Calculated properties

Task: estimate the B3LYP result for T′-phase neodymium cuprate (remark: 4f levels left out).
Answer: calculated E_gap 2.17 eV

Experiment gives SnCl2 (Pnma) a band gap of 3.9 eV.
Q: What does LC-ωPBE give for cotunnite-type tin(II) chloride [Pnma, #62] (on the r2SCAN+rVV10 structure)?
A: The calculated E_gap is 8.63 eV.

Measurements on La3CuGeSe7 (P63) find a band gap of 2.0 eV (hexagonal, approximate value).
Task: estimate the B3LYP result for La3CuGeSe7 [P63] (on the r2SCAN+rVV10 structure).
Answer: calculated E_gap 2.52 eV

In experiments on ThO2 (Fm-3m), the band gap is 5.75 eV.
Task: estimate the HSEsol result for thoria [Fm-3m, #225].
Answer: calculated E_gap 6.05 eV

Experiment gives Li2In2GeSe6 (Cc) a band gap of 2.3 eV (powder).
Task: estimate the PBE0 result for Li2In2GeSe6 [Cc, #9].
Answer: calculated E_gap 2.86 eV

Measurements on YPtSb (F-43m) find a band gap of 0.16 eV (high-temperature resistivity).
Q: What does LC-ωPBE give for yttrium platinum antimonide [F-43m, #216] (on the r2SCAN structure)?
A: The calculated E_gap is 4.47 eV.

Q: What does rev-vdW-DF2 give for argyrodite-type Ag7AsS6?
A: The calculated E_gap is 0.39 eV.

When ZnGeP2 (I-42d) is measured, the band gap is 2.2 eV.
Task: estimate the G0W0 from r2SCAN result for chalcopyrite-type ZGP (on the r2SCAN structure).
Answer: calculated E_gap 2.05 eV

Task: estimate the B3LYP result for chromous chloride [Pnnm, #58].
Answer: calculated E_gap 4.19 eV

In the lab, TiOBr (Pmmn) shows a band gap of 1.65 eV (bulk).
Task: estimate the HISS result for titanium oxybromide [Pmmn, #59] (on the r2SCAN+U+rVV10 structure).
Answer: calculated E_gap 3.55 eV

Experimentally, In4Te3 (Pnnm) has a band gap of 0.48 eV (In4Se3 type, orthorhombic, direct).
Task: estimate the r2SCAN+D4 result for tetraindium tritelluride [Pnnm, #58].
Answer: calculated E_gap 0.35 eV

When CoGa2O4 (spinel, Fd-3m) is measured, the band gap is 3.55 eV.
Task: estimate the G0W0 from r2SCAN with spin-orbit coupling result for inverse spinel cobalt gallate [Imma, #74] (on the r2SCAN+U structure).
Answer: calculated E_gap 2.19 eV